Simulation summary

[GW (G₀W₀@PBE)] GaInN2 in P3m1: computed direct band gap = 0.901 eV; vs measured: In0.5Ga0.5N (alloy, wurtzite, P63mc): band gap 1.75 eV (film, 295 K, optical absorption)
[HSE06@PBE] SiO2 in Cmce, #64: computed direct band gap = 7.198 eV; vs measured: SiO2 (P42/mnm): optical gap 8.75 eV (single crystal, 290 K, optical absorption threshold)
[HSE06@PBE] M'-YTaO4 in P2/c, -1% biaxial strain in the (010) plane: computed direct band gap = 6.359 eV; vs measured: unstrained YTaO4 (C2/c): band gap 5.0 eV (transmittance)
[SCAN] Zn2SeTe in P-4m2: computed direct band gap = 1.389 eV; vs measured: ZnSe0.5Te0.5 (alloy, F-43m): band gap 2.12 eV
[HSEsol] ordered In0.25Al0.75Sb in R3m, #160, at the lattice parameters of InGa3Sb4: computed direct band gap = 1.572 eV
[PBE+D3] ordered In0.5Ga0.25Al0.25Sb in Pmm2, #25: computed direct band gap = 0.379 eV
[HSE06@PBE] GaSe, sheet, both in-plane lattice constants changed by +1.2%: computed direct band gap = 2.782 eV
[HSE06] ordered Si0.5Ge0.5 in P-3m1, #164 (remark: doubtful: the step to a band edge, which was taken from another method's bands, may not hold here): computed direct band gap = 1.014 eV
[GW (G₀W₀@PBEsol)] ordered Mg0.75Zn0.25O in Pm-3m, #221: computed direct band gap = 5.167 eV
[r²SCAN] GeSc2SeTe3 in Imm2, +0.8% uniaxial strain along [010]: computed direct band gap = 0.612 eV
[PBE] HfTi2O6 in C222, #21: computed direct band gap = 3.859 eV
[r2SCANh] SrPbTi2O6 in I4mm, #107: computed direct band gap = 3.327 eV
[HSE06@PBE] ordered Mg0.5Zn0.5O in Pmn21, #31, uniaxially strained by +1% along [010]: computed direct band gap = 3.415 eV; vs measured: Mg0.5Zn0.5O (alloy, P63mc): band gap 4.5 eV (film)
[LAK] ordered Ga0.5Al0.5As0.5P0.5 in Cm, #8, uniaxially strained by +1.5% along [100]: computed direct band gap = 2.324 eV
[HSE06@PBE] InOH in Fddd: computed direct band gap = 3.362 eV
[LDA] ordered CdS0.125Se0.875 in Pm, #6, +3% [100]/[010] shear strain: computed direct band gap = 0.471 eV
[PBEsol] HfSe2 in P21/c, #14, -1% isotropic strain within the (100) plane: computed direct band gap = 0.817 eV; vs measured: unstrained HfSe2 (1T, P-3m1): smallest direct gap 2.02 eV (reflectivity)
[vdW-DF-cx] GeBi4Te7 in P-3m1, #164: computed direct band gap = 0.431 eV; vs measured: band gap 0.21 eV (electrical resistivity)
[GW (G₀W₀@PBE)] LaYO3 in P3m1, #156: computed direct band gap = 5.943 eV
[r2SCAN+rVV10] Al3B5N8 in Pmm2, #25, under an applied pressure of 2 GPa: computed direct band gap = 3.328 eV
[PBEsol] ordered Hf0.75Ti0.25O2 in I-42m, #121: computed direct band gap = 3.510 eV
[HSE06] Ba2SnTiO6 in P4/mmm, #123, under an applied pressure of 8 GPa: computed direct band gap = 4.530 eV
[PBE] ordered Cd0.5Zn0.5O in P3m1, #156, +1% isotropic strain within the (0001) plane (remark: doubtful: the gap is so narrow that the bands may be crossed or inverted): computed direct band gap = 0.056 eV
[r2SCAN+D4] rhombohedral InSe: computed direct band gap = 0.700 eV; vs measured: smallest direct gap 1.35 eV (rhombohedral)